DFT results

At the r²SCANh level, 9R-RuBaO3 in R-3m (remark: in its own antiferromagnetic order) shows a magnetization M of 0.00 μB per atom. As measured, RuBaO3 (3C cubic perovskite, Pm-3m) has a saturation moment per atom of 0.16 μB.
At the r²SCAN0 level, orthorhombic perovskite ScNdO3 (remark: 4f levels left out) shows a calculated energy gap of 7.33 eV. Experimentally, ScNdO3 (Pnma) has an optical gap of 5.52 eV (extrapolated as a direct edge, at an unstated temperature, by spectroscopic ellipsometry, on a film).
According to r²SCAN+rVV10, Cs in Im-3m has an E_coh of 0.78 eV atom⁻¹. Experiment gives it a cohesive energy of 79 kJ/mol (heat of atomisation).
According to CAM-B3LYP, orthorhombic CaSiN2 (r²SCAN-relaxed geometry) has a calculated energy gap of 7.85 eV. In the lab, CaSiN2 (Pbca) shows an optical gap of 4.16 eV (orthorhombic, powder, diffuse reflection spectrum).
At the vdW-DF2 level, NaCaB5O6(OH)6·5H2O in P-1 shows a calculated energy gap of 4.69 eV.
At the PET-OMATPES (a learned potential that was trained on r²SCAN), at its own relaxed structure and not DFT's level, C15 Ir2Gd shows an atomic volume of 18.1 A^3/atom. When it is measured, the volume is 17.93 Å³/atom (diffraction).
According to HSEsol, calcite-type FeCO3 (remark: of the electrons alone, at long wavelengths) has an index of refraction of 1.81 and an optical birefringence of 0.225. In the lab, it shows a refractive index of 1.789 (calcite type, geometric mean of ordinary (twice) and extraordinary indices) and a size of the birefringence of 0.24 (siderite, at 589 nm).
According to DFT (PBE), double perovskite WMgBa2O6 in Fm-3m (remark: the highest of several) has a ν_LO(Γ) of 674 1/cm.
According to DFT (PBEsol), L21 InHfPd2 has an atomic volume of 17.2 A^3/atom.
According to r²SCAN0, chalcopyrite LiGaTe2 in I-42d has a calculated energy gap of 3.39 eV. Experiment gives LiGaTe2 (I-42d) a band gap of 2.41 eV (chalcopyrite, single crystal, 298 K).
According to PBE+D3, cubic perovskite ZnKF3 has an isotropic modulus of rigidity of 35.0 GPa, a polycrystalline elastic modulus E of 90.7 GPa, a Poisson's ratio of a randomly oriented polycrystal of 0.297, a second-order elastic constant C11 of 126 GPa, a second-order elastic constant C12 of 48.6 GPa and a second-order elastic constant C13 of 48.6 GPa. Measurements on it find a shear modulus of 39.2 GPa (Voigt average of measured elastic constants), a Poisson's ratio of 0.289 (cubic perovskite, 295 K, Hill average of measured single-crystal elastic constants, ultrasonic pulse), a C11 of 134.5 GPa and a C12 of 52.7 GPa.
According to r2SCAN meta-GGA, yttrium iron garnet (Fe5Y3O12) has an enthalpy of formation of -2.55 eV atom⁻¹. Measurements on it find a formation enthalpy of -4980 kJ/mol (cubic garnet, powder, 298 K, oxide melt drop solution calorimetry).
According to r²SCANh, Pb7O7BBr3 in C2/c has a cell length a of 16.474 Å, a b of 8.917 Å, a lattice constant c of 21.525 Å and a β angle of 98.50 deg.
According to r2SCAN meta-GGA, Cr3B4 in Immm has a b of 3.063 Å and a lattice constant c of 12.851 Å. Experimentally, Cr3B4 (Immm) has a = 2.952, b = 2.986, c = 13.02 Å (diffraction, on the paper's own axes).
According to BEEF-vdW, GaBa2Se4 in P21/c has a calculated energy gap of 1.15 eV. Experiment gives it a band gap of 1.63 eV (UV/vis/NIR diffuse reflectance).
At the HSE06 hybrid DFT level, InZrPd2 in Fm-3m shows an enthalpy of formation of -0.86 eV atom⁻¹.